DFT results

According to r²SCAN, yttrium copper arsenide (YCuAs2) [P4/nmm] (ISPIN = 1) has a mean atomic volume of 18.7 Å3/atom. In the lab, YCuAs2 (P4/nmm) shows a volume of 18.67 Å³/atom (293 K, diffraction).